DFT results

formula & space group & system & observed & method & remark & result \\
\hline
HfGeO4 & P-4m2 & - & - & SCAN & - & conduction-band effective mass 0.29 m₀ \\
hexagonal close-packed Ti & - & - & - & DFT (PBE) & - & DOS near E$_F$ (about ±0.2 eV) 1.086 states/eV per atom \\
ZrSe$_2$ & Fm$\bar{3}$m, no. 225 & - & - & DFT-LDA & doubtful & DOS near E$_F$ (about ±0.2 eV) 0.504 states/eV per atom \\
Pt$_3$NiAl$_4$ & R3, no. 146 & biaxially strained by +0.5% in the (0001) plane & - & PET-OMAD-S (machine-learned potential) & - & lowest zone-center optical phonon frequency (negative if imaginary) 91.31 cm-1 \\
In$_5$NP$_3$As & Imm2, no. 44 & - & - & r2SCAN meta-GGA & - & cell length a 4.093 angstrom; length of lattice vector b 4.093 angstrom; cell length c 28.47 angstrom; ρ 5.264 g/cm3; nearest-neighbor distance averaged over all atoms 2.467 angstrom \\
MnFeCo2Ni4 & P-4m2 & - & - & DFT (PBE) & - & magnetic moment per atom 1.44 μ_B/atom \\
Mn$_3$HgSTe$_3$ & P3m1, no. 156 & lattice parameters set to Mg$_3$HgSTe$_3$ values & - & DFT-LDA & - & theoretical E$_g$ 0.00 eV \\
LaBi5Al2O12 & Cm & - & - & DFT (PBE) & doubtful: it includes the strain energy of another functional's geometry & ΔE$_f$ -1.87 eV per atom \\
VSO$_3$F & P2$_1$/c, no. 14 & - & - & PBE+U & - & maximum site-projected spin moment 1.910 Bohr magnetons \\
Sc2S2Se & I-4m2 & at 3 GPa & - & PW91 & - & theoretical minimum direct energy gap 0.564 eV \\
ScAlO$_3$ & C2/m, no. 12 & biaxially strained by -1.6% in the (001) plane & unstrained ScAlO3 (Pnma): volume = 9.30 Å³/atom (293 K, diffraction) & DFT (PBE) & - & V/N 11.2 A^3/atom \\
La$_2$Ti$_2$O$_7$ pyrochlore & - & - & La2Ti2O7 (P21): volume = 12.65 Å³/atom (diffraction) & DFT (PBE) & - & V/N 13.1 A^3/atom \\
ordered GeS$_{0.25}$Se$_{0.75}$ & Pm, no. 6 & biaxially strained by +1.2% in the (001) plane & - & rev-vdW-DF2 & - & cell length a 8.830 angstrom; length of lattice vector b 3.885 angstrom; cell length c 10.85 angstrom; ρ 4.990 g/cm3; nearest-neighbor distance averaged over all atoms 2.547 angstrom; d$_{min}$(Se–first shell) 2.573 angstrom \\
AuGaBr$_4$ & - & atomically thin sheet & - & revTPSS & - & theoretical E$_g$ 0.82 eV \\
ordered In$_{0.5}$Al$_{0.5}$P & P3m1, no. 156 & - & In0.5Al0.5P (alloy, F-43m): smallest direct gap = 2.61 eV (film, 6e+17 carriers per cm³, p-type cladding layer in laser structure, photoreflectance) & GW (G₀W₀@LDA) & - & theoretical minimum direct energy gap 2.117 eV \\
CuAu-ordered In$_{0.5}$Ga$_{0.5}$Sb & P$\bar{4}$m2, no. 115 & under biaxial strain of -4.5% in the (110) plane, other dimensions fixed & unstrained In0.5Ga0.5Sb (alloy, F-43m): band gap = 0.43 eV & DFT (PBE) & - & theoretical E$_g$ 0.00 eV \\